Computed values

HSE03 predicts that RbNa4AuP2 (space group R-3m) (remark: without LO-TO splitting) has an ω_max(Γ) of 309 1/cm.

r2SCAN meta-GGA gives Fe3Cu4Ga (space group P4/mmm) (on the lattice of Fe3Co4Ga) (remark: without LO-TO splitting) an ω_max(Γ) of 307 1/cm.

DFT (PBEsol) gives Ag3BiS4 (space group No. 121) (at the lattice parameters of Ag3BiSe4) (remark: without LO-TO splitting) an ω_max(Γ) of 202 1/cm.

SevenNet-0 (machine-learned potential) predicts that ordered In0.4Al0.6As0.4Sb0.6 (space group No. 160) (remark: without LO-TO splitting) has an ω_max(Γ) of 308 1/cm.

DFT (PBEsol) predicts that Hf2Ta2C3N (space group No. 47) (remark: without LO-TO splitting) has an ω_max(Γ) of 711 1/cm.

PET-OMAD-S (machine-learned potential) predicts that CuAlSnSe4 (space group No. 82) ((001) biaxial strain, ε = +2%) (remark: without LO-TO splitting) has an ω_max(Γ) of 334 1/cm.

SevenNet-0 (machine-learned potential) gives Ti2VAu (space group No. 123) (remark: without LO-TO splitting) an ω_max(Γ) of 207 1/cm.

DFT (PBEsol) gives MgCd3Hg2Te6 (space group No. 156) (+3.6% [1-100] uniaxial strain, lateral dimensions fixed) (remark: doubtful: differences from other cells or methods may come from unequal k-meshes, smearings or other settings; without LO-TO splitting) an ω_max(Γ) of 246 1/cm.

Experimentally, unstrained BaTiS3 (hexagonal room-temperature phase, P63cm) has a highest zone-centre phonon of 385 cm⁻¹ (300 K, polarized Raman). r2SCAN meta-GGA gives BaTiS3 (space group C2/m) (on the lattice of BaHfS3) (remark: without LO-TO splitting) an ω_max(Γ) of 363 1/cm.

DFT (PBEsol) predicts that KRbCa2AsSb (space group P4mm) (remark: without LO-TO splitting) has an ω_max(Γ) of 211 1/cm.

r2SCAN meta-GGA gives KIrS2 (space group No. 164) (at the lattice parameters of KIrSe2) (remark: without LO-TO splitting) an ω_max(Γ) of 306 1/cm.

DFT (PBEsol) predicts that CoPb2 (space group No. 140) (at the lattice parameters of CoSn2) (remark: without LO-TO splitting) has an ω_max(Γ) of 233 1/cm.

r2SCAN meta-GGA gives CuZn3Te4 (space group No. 215) ((110) biaxial strain, ε = -1%) (remark: without LO-TO splitting) an ω_max(Γ) of 185 1/cm.

DFT (PBEsol) gives Cr2InB (space group No. 194) (remark: without LO-TO splitting) an ω_max(Γ) of 715 1/cm.

PET-OMat-S (machine-learned potential) gives YNb2Ru3 (space group No. 123) (remark: without LO-TO splitting) an ω_max(Γ) of 226 1/cm.

DFT (PBEsol) predicts that BeCdHgS3 (space group Cm) (remark: without LO-TO splitting) has an ω_max(Γ) of 546 1/cm.